Calculated properties

When PbFCl-type EuOCl [P4/nmm] is calculated with r²SCAN, the volume is 18 Å³ per atom. As measured, it has a volume of 17.54 Å³/atom (diffraction).
We ran BEEF-vdW on DyScGa6 [Fm-3m] and found that its volume is 19 Å³ per atom.
We ran r²SCAN+rVV10 on LiIr3 [P-3m1] and found that its volume is 14 Å³ per atom. As measured, LiIr3 (Imm2) has a volume of 13.57 Å³/atom (diffraction).
When Be4TeSe3 [R3m] is calculated with vdW-DF-cx, the volume is 18 Å³ per atom.
We ran r²SCAN on MgAs4 [P4_12_12] and found that its volume is 23 Å³ per atom. As measured, it has a volume of 22.91 Å³/atom (diffraction).
When Y3Zr7Pt6 [P-62m] is calculated with r²SCAN, the volume is 21 Å³ per atom.
We ran r²SCAN+D4 on MoO2Cl2 [Cc] and found that its volume is 21 Å³ per atom.
When BaRu2AsP [P4/mmm] is calculated with r²SCAN, the volume is 21 Å³ per atom.
When Ni4ZnSb2 [R3m] is calculated with r²SCAN, the volume is 14 Å³ per atom.
When ThRuIn [Pnma] is calculated with r²SCAN, the volume is 23 Å³ per atom.
We ran r²SCAN on Zr2N2Se [P-3m1] and found that its volume is 15 Å³ per atom.
We ran r²SCAN on MgB2H2F6 [P-3] and found that its volume is 12 Å³ per atom.